Calculated properties

Measurements on Bi2Cs3Br9 (P-3m1) find a volume of 38.79 Å³/atom (diffraction).
Q: What does vdW-DF2 give for Bi2Cs3Br9 perovskite?
A: The volume per atom is 42 Å³ per atom.

Experiment gives TaInO4 (P2/c) a volume of 11.98 Å³/atom (diffraction).
Q: What does rev-vdW-DF2 give for wolframite TaInO4 in P2/c?
A: The volume per atom is 12 Å³ per atom.